Computed values

Within LDA, h-BN (-3% equibiaxial strain in (0001)) is found to have an atomic volume of 8.0 Å³/atom. When unstrained BN (P63/mmc) is measured, the volume is 9.04 Å³/atom (diffraction).